Compound & Space group & Case & Method & Result & experiment \\
\hline
Ir2CuZn5 & I4/mmm & - & DFT-r2SCAN & cell length a 5.344 angstrom; unit-cell parameter c 7.446 angstrom & - \\
Zr₄ZnGa & I422 & - & DFT-r2SCAN & cell length a 6.914 angstrom; unit-cell parameter c 5.053 angstrom & - \\
YbCuBi & P63mc & - & DFT-r2SCAN & cell length a 4.608 angstrom; unit-cell parameter c 7.543 angstrom; calculated density 10.67 g/cm^3; average nearest-neighbor distance 2.824 angstrom; min. internuclear distance 2.749 angstrom & a = 4.582, c = 7.811 Å (single crystal, 193 K, single-crystal X-ray diffraction) \\
CaGa₄O₇ & C2/c & gallium-site vanadium (site 2 of 2), sublattice concentration 1/8 & DFT-HSE06 & cell length a 13.17 angstrom; cell parameter along the b axis 9.168 angstrom; unit-cell parameter c 5.643 angstrom; doped-site bond distance d_avg, averaged over the 4 nearest neighbours 1.888 angstrom; per-atom volume change ΔV/V0 0.911 % & - \\
MoCr4Ir & F-43m & Au substituting for Ir, 1 in 4 & DFT-PBEsol & cell length a 6.674 angstrom; doped-site bond distance d_avg, averaged over the 16 nearest neighbours 2.810 angstrom; per-atom volume change ΔV/V0 0.778 % & - \\
Sr2Sb2O7 & Imma & N substituting for O (site 2 of 3), 1 in 28 & DFT-r2SCAN & cell length a 7.492 angstrom; cell parameter along the b axis 10.43 angstrom; unit-cell parameter c 7.725 angstrom; mean separation between the doped site and its nearest neighbour (NN) 1.997 angstrom; per-atom volume change ΔV/V0 0.534 % & - \\
alpha-As2Te3 & C2/m & Ca substituting for Te (site 2 of 3), 1 in 18 & rVV10 & cell length a 14.41 angstrom; cell parameter along the b axis 4.075 angstrom; unit-cell parameter c 10.36 angstrom; doped-site bond distance d_avg, averaged over the 5 nearest neighbours 3.180 angstrom; per-atom volume change ΔV/V0 -1.082 % & - \\
CoAg₃Cu₄ & R3m & copper-site zinc (next to 6 Ag and 6 Cu), doped with 25% zinc & DFT-PBEsol & cell length a 2.705 angstrom; unit-cell parameter c 51.81 angstrom; doped-site bond distance d_avg, averaged over the 12 nearest neighbours 2.737 angstrom; per-atom volume change ΔV/V0 2.147 % & - \\
Cu2SnS3 & Cc & - & DFT-PBEsol & cell length a 6.605 angstrom; cell parameter along the b axis 11.44 angstrom; unit-cell parameter c 6.631 angstrom; calculated density 4.817 g/cm^3; average nearest-neighbor distance 2.299 angstrom; ∠(a, c) of the conventional cell 109.7 degrees & a = 6.653, b = 11.537, c = 6.665 Å (single crystal, single-crystal X-ray diffraction, on the paper's own axes), density 4.708 g/cm³ (monoclinic, X-ray density) \\
BaSrNiMoO₆ & F4̄3m & nickel-site cobalt, sublattice concentration 1/4 & DFT-PBEsol & cell length a 7.904 angstrom; doped-site bond distance d_avg, averaged over the 6 nearest neighbours 2.029 angstrom; per-atom volume change ΔV/V0 0.156 % & - \\
BaRhF₆ & R3̄m & fluorine-site oxygen, doped with 8.33% oxygen & DFT-r2SCAN & cell length a 7.508 angstrom; unit-cell parameter c 7.210 angstrom; mean separation between the doped site and its nearest neighbour (NN) 1.737 angstrom; per-atom volume change ΔV/V0 0.418 % & - \\
Hf2InTe4 & P2/m & Nb substituting for Hf (site 1 of 2), 1 in 8 & DFT-r2SCAN & cell length a 6.891 angstrom; cell parameter along the b axis 4.008 angstrom; unit-cell parameter c 8.600 angstrom; doped-site bond distance d_avg, averaged over the 6 nearest neighbours 2.893 angstrom; per-atom volume change ΔV/V0 -0.758 % & - \\
Nb3Au2 & I4/mmm & Pt substituting for Nb (next to 2 Au and 12 Nb), 1 in 15 & DFT-r2SCAN & cell length a 3.381 angstrom; unit-cell parameter c 15.34 angstrom; doped-site bond distance d_avg, averaged over the 14 nearest neighbours 3.028 angstrom; per-atom volume change ΔV/V0 -0.868 % & - \\
Ti₆Sn₂O & Fm3̄m & - & DFT-r2SCAN & cell length a 8.324 angstrom & - \\
ZnGa₃Al₁₂ & P4/mmm & aluminum-site cadmium (site 3 of 5), sublattice concentration 1/24 & DFT-r2SCAN & cell length a 3.965 angstrom; unit-cell parameter c 16.57 angstrom; doped-site bond distance d_avg, averaged over the 12 nearest neighbours 2.890 angstrom; per-atom volume change ΔV/V0 1.421 % & - \\
sillimanite (Al₂SiO₅) & - & silicon-site vanadium, sublattice concentration 1/4 & DFT-r2SCAN & cell length a 7.705 angstrom; cell parameter along the b axis 5.819 angstrom; unit-cell parameter c 7.567 angstrom; doped-site bond distance d_avg, averaged over the 4 nearest neighbours 1.770 angstrom; per-atom volume change ΔV/V0 2.135 % & - \\
ZrVO4 & C2/m & F substituting for O (site 2 of 4), 12.5% F & DFT-HSE06 & cell length a 12.77 angstrom; cell parameter along the b axis 3.865 angstrom; unit-cell parameter c 6.764 angstrom; mean separation between the doped site and its nearest neighbour (NN) 2.011 angstrom; per-atom volume change ΔV/V0 1.784 % & - \\
Ru₅Si & P2/m & - & DFT-r2SCAN & cell length a 3.750 angstrom; cell parameter along the b axis 3.748 angstrom; calculated density 10.96 g/cm^3; average nearest-neighbor distance 2.611 angstrom; mean bond length at the Si site for 12-fold coordination 2.692 angstrom & - \\
CaIrSn & P31m & tin-site arsenic, sublattice concentration 1/9 & DFT-r2SCAN & cell length a 7.171 angstrom; unit-cell parameter c 4.277 angstrom; doped-site bond distance d_avg, averaged over the 12 nearest neighbours 3.045 angstrom; per-atom volume change ΔV/V0 -1.424 % & - \\
Ti₅Rh₄Pd & P4/mmm & titanium-site magnesium (site 1 of 3), sublattice concentration 1/20 & DFT-r2SCAN & cell length a 2.955 angstrom; unit-cell parameter c 17.06 angstrom; doped-site bond distance d_avg, averaged over the 12 nearest neighbours 2.798 angstrom; per-atom volume change ΔV/V0 -0.026 % & - \\
Ti₂PdZn & F4̄3m & titanium-site manganese (next to 4 Pd and 4 Ti), sublattice concentration 1/16 & DFT-r2SCAN & cell length a 6.254 angstrom; doped-site bond distance d_avg, averaged over the 8 nearest neighbours 2.679 angstrom; per-atom volume change ΔV/V0 -0.363 % & - \\
CeZn₂Al₂ & I4/mmm & - & DFT-PBEsol & cell length a 4.150 angstrom; unit-cell parameter c 10.73 angstrom & - \\
wolframite-type MgMoO₄ & - & molybdenum-site hafnium, sublattice concentration 1/4 & DFT-r2SCAN & cell length a 4.688 angstrom; cell parameter along the b axis 5.732 angstrom; unit-cell parameter c 5.017 angstrom; doped-site bond distance d_avg, averaged over the 4 nearest neighbours 2.053 angstrom; per-atom volume change ΔV/V0 3.235 % & - \\
NbW₄Mo & Amm2 & niobium-site hafnium, sublattice concentration 1/6 & DFT-r2SCAN & cell length a 4.520 angstrom; cell parameter along the b axis 3.185 angstrom; unit-cell parameter c 13.51 angstrom; doped-site bond distance d_avg, averaged over the 8 nearest neighbours 2.801 angstrom; per-atom volume change ΔV/V0 0.356 % & - \\
WMo2CrN4 & P-6m2 & - & DFT-r2SCAN & cell length a 2.806 angstrom; unit-cell parameter c 11.21 angstrom & - \\
Ag₆InSn & P6̄m2 & tin-site gallium, sublattice concentration 1/6 & DFT-r2SCAN & cell length a 5.962 angstrom; unit-cell parameter c 4.793 angstrom; doped-site bond distance d_avg, averaged over the 12 nearest neighbours 2.918 angstrom; per-atom volume change ΔV/V0 -0.799 % & - \\
CsRb3Cu2P2 & Pm & Ba substituting for Cs, 1 in 4 & DFT-r2SCAN & cell length a 6.553 angstrom; cell parameter along the b axis 5.949 angstrom; unit-cell parameter c 6.393 angstrom; doped-site bond distance d_avg, averaged over the 16 nearest neighbours 3.809 angstrom; per-atom volume change ΔV/V0 -2.230 % & - \\
wurtzite CdSe & - & cadmium-site lutetium, sublattice concentration 1/18 & DFT-r2SCAN & cell length a 4.369 angstrom; unit-cell parameter c 7.135 angstrom; doped-site bond distance d_avg, averaged over the 4 nearest neighbours 2.685 angstrom; per-atom volume change ΔV/V0 1.665 % & - \\
Ba3Ga3Si2NbO14 & P321 & H substituting for O (site 1 of 3), 3.57% H & DFT-r2SCAN & cell length a 8.525 angstrom; unit-cell parameter c 5.240 angstrom; mean separation between the doped site and its nearest neighbour (NN) 1.519 angstrom; per-atom volume change ΔV/V0 0.479 % & - \\
AuBi & P6₃/mmc & - & DFT-r2SCAN & cell length a 4.607 angstrom; unit-cell parameter c 5.580 angstrom; calculated density 13.15 g/cm^3; average nearest-neighbor distance 2.897 angstrom; min. internuclear distance 2.790 angstrom & - \\
FeCoPd₂P₂ & P4̄m2 & phosphorus-site arsenic, sublattice concentration 1/8 & DFT-r2SCAN & cell length a 3.622 angstrom; unit-cell parameter c 5.802 angstrom; doped-site bond distance d_avg, averaged over the 5 nearest neighbours 2.307 angstrom; per-atom volume change ΔV/V0 1.351 % & - \\
VSnPt₂Se₈ & P2/m & - & r2SCAN+rVV10 & cell length a 6.549 angstrom; cell parameter along the b axis 3.711 angstrom; unit-cell parameter c 10.81 angstrom & - \\